Calculated properties

According to r²SCAN, Pd4Mo (space group R-3m) (-1.5% biaxial strain in the (0001) plane) (remark: without LO-TO splitting) has an ω_max(Γ) of 239 cm-1.
According to MACE-MPA-0 (machine-learned potential), Ga2RhMg3 (space group Immm) (remark: doubtful: it relaxed to a cell whose proportions differ from the given one's by over 8%; without LO-TO splitting) has an ω_max(Γ) of 271 cm-1.
According to PBEsol, MgO (space group P63/m) (remark: without LO-TO splitting) has an ω_max(Γ) of 666 cm-1. In the lab, MgO (rocksalt, Fm-3m) shows a highest zone-centre phonon of 401 cm⁻¹ (powder, IR absorption).
At the PBEsol level, Cu6SnWSe4S4 (space group Imm2) (remark: without LO-TO splitting) shows an ω_max(Γ) of 424 cm-1.
According to r²SCAN, Nb2HfCaB8 (space group Immm) (remark: without LO-TO splitting) has an ω_max(Γ) of 800 cm-1.
At the r²SCAN level, ordered CsO4I0.5Br0.5 (space group I-4m2) (+0.5% biaxial strain in the (001) plane) (remark: without LO-TO splitting) shows an ω_max(Γ) of 890 cm-1.
According to PBEsol, BaGe2O3 (space group Imma) (remark: without LO-TO splitting) has an ω_max(Γ) of 646 cm-1.
At the r²SCAN level, Bi5Ti2Se12 (space group C2/m) (remark: without LO-TO splitting) shows an ω_max(Γ) of 267 cm-1.
At the HSE06 level, CuIrHfSc (space group F-43m) (remark: without LO-TO splitting) shows an ω_max(Γ) of 242 cm-1.
According to rVV10, Zn2Pb3Se5 (space group R3m) (-1% biaxial strain in the (0001) plane) (remark: without LO-TO splitting) has an ω_max(Γ) of 225 cm-1.
At the HSE06 level, MgY2F8 (space group C2/m) (remark: without LO-TO splitting) shows an ω_max(Γ) of 596 cm-1.
According to revPBE0, AuLaO2 (space group R-3m) (remark: without LO-TO splitting) has an ω_max(Γ) of 631 cm-1.
According to MACE-MPA-0+D3(BJ) (machine-learned potential), AgCu3Cl4 (space group I-42m) (-0.8% biaxial strain in the (001) plane) (remark: without LO-TO splitting) has an ω_max(Γ) of 240 cm-1.
At the PET-MAD-S 1.6+D3(BJ) (machine-learned potential) level, GaAlIn4P2As4 (space group Cm) (+1.5% biaxial strain in the (001) plane, other dimensions held) (remark: without LO-TO splitting) shows an ω_max(Γ) of 348 cm-1.
According to PBEsol, Ni4HgSb (space group C2/m) (remark: without LO-TO splitting) has an ω_max(Γ) of 223 cm-1.
At the r²SCAN+D3(BJ) level, HfK2TeO6 (space group Fm-3m) (+2.4% uniaxial strain along [001], other dimensions held) (remark: without LO-TO splitting) shows an ω_max(Γ) of 833 cm-1.